{"formula": "BaAsF", "sg": "Cmcm", "xc": "r2SCAN meta-GGA", "volume [Å³/atom]": 24.0}
{"formula": "Mg2AuGaSe4", "sg": "I-42m", "case": "pressurized to 8 GPa", "xc": "r2SCAN meta-GGA", "volume [Å³/atom]": 22.7}
{"formula": "TiNiSi4", "sg": "P4/mmm", "case": "+0.8% biaxial strain in the (100) plane", "xc": "r2SCAN meta-GGA", "volume [Å³/atom]": 14.7}
{"formula": "Y2Se3", "sg": "R-3m", "xc": "PET-OMat-S+D3(BJ) (machine-learned potential)", "volume [Å³/atom]": 27.6}
{"formula": "Y6NiPdAg4", "sg": "C2/m", "xc": "r2SCAN+rVV10", "volume [Å³/atom]": 22.3}
{"formula": "Sb3AlNAs3", "sg": "Cm", "case": "+3% (001) biaxial strain", "xc": "SOGGA", "volume [Å³/atom]": 24.1}
{"formula": "CdN6", "sg": "C2", "case": "-2.4% uniaxial deformation along [100]", "xc": "DFT (PBEsol)", "volume [Å³/atom]": 14.4}
{"formula": "MgHg2Zn3Te6", "sg": "P3m1", "case": "-1.2% uniaxial deformation along [0001]", "xc": "r2SCAN meta-GGA", "volume [Å³/atom]": 31.5}
{"formula": "RbBaSb", "sg": "P6_3/mmc", "xc": "PET-OMat-S (machine-learned potential)", "volume [Å³/atom]": 42.8}
{"formula": "Sr2ZnCd3Pb2Si2", "sg": "C2", "xc": "DFT (PBEsol)", "volume [Å³/atom]": 24.7}
{"formula": "Sc3ZnAl2", "sg": "P4/mmm", "xc": "AM05", "volume [Å³/atom]": 18.6}
{"formula": "D0c Pt3Al", "xc": "r2SCAN meta-GGA", "volume [Å³/atom]": 14.8}
{"formula": "Ta5V", "sg": "Cmmm", "case": "+2.25% (010) biaxial strain", "xc": "DFT (PBEsol)", "volume [Å³/atom]": 17.3}
{"formula": "NiTeSe", "sg": "P3m1", "xc": "DFT-LDA", "volume [Å³/atom]": 18.9}
{"formula": "H4GeNCl3", "sg": "R3", "xc": "r2SCAN+rVV10", "volume [Å³/atom]": 17.3}
{"formula": "Na2ThAs2", "sg": "P-3m1", "case": "+1.2% (11-20) biaxial strain", "xc": "LC-ωPBE", "volume [Å³/atom]": 26.2}
{"formula": "Al2GaB2P5", "sg": "Cm", "case": "+1.5% uniaxial deformation along [010]", "xc": "PET-OMAD-S (machine-learned potential)", "volume [Å³/atom]": 16.5}
{"formula": "Sr3SnS4", "sg": "Pmm2", "case": "pressurized to 6 GPa", "xc": "DFT (PBEsol)", "volume [Å³/atom]": 23.7}
{"formula": "InLaPt2Al2", "sg": "P-3m1", "xc": "DFT-LDA", "volume [Å³/atom]": 19.3}
{"formula": "SrPbCu2P2", "sg": "P-3m1", "xc": "HSE06 hybrid DFT", "volume [Å³/atom]": 20.5}
{"formula": "MgBeSn2As4", "sg": "I-4", "xc": "DFT (PBEsol)", "volume [Å³/atom]": 24.5}
{"formula": "AlB3Sb3As", "sg": "Cm", "xc": "r2SCAN meta-GGA", "volume [Å³/atom]": 19.4}
{"formula": "Ca2Pb3O8", "sg": "C2/m", "case": "pressurized to 15 GPa", "xc": "MACE-MPA-0+D3(BJ) (machine-learned potential)", "volume [Å³/atom]": 13.7}
{"formula": "rutile GeO2", "sg": "P4_2/mnm", "case": "-2% uniaxial deformation along [001]", "xc": "DFT (PBEsol)", "volume [Å³/atom]": 9.4, "measured": "unstrained GeO2 (P42/mnm): volume = 9.23 Å³/atom (diffraction)"}
{"formula": "CsRbK2ZnAs2", "sg": "R3m", "xc": "HSE06 hybrid DFT", "volume [Å³/atom]": 41.0}
{"formula": "PtSi2", "sg": "Pnnm", "xc": "PET-MAD-S 1.6 (machine-learned potential)", "volume [Å³/atom]": 16.0}
{"formula": "LaPd2Pt2Ag", "sg": "Imm2", "xc": "SevenNet-0 (machine-learned potential)", "volume [Å³/atom]": 18.9}
{"formula": "SrMg2In3Pd2", "sg": "Cm", "xc": "optPBE-vdW", "volume [Å³/atom]": 23.6}
{"formula": "ordered Mg2Si0.5Sn0.5", "sg": "P4/mmm", "xc": "PET-OMAD-S (machine-learned potential)", "volume [Å³/atom]": 23.2}
{"formula": "Na2BaPtO4", "sg": "I-4m2", "xc": "HSE06 hybrid DFT", "volume [Å³/atom]": 15.3}
{"formula": "NaLi2F3", "sg": "Immm", "xc": "HSE06 hybrid DFT", "volume [Å³/atom]": 10.0}
{"formula": "Sr2CdO3", "sg": "Immm", "xc": "HSE06 hybrid DFT", "volume [Å³/atom]": 15.7}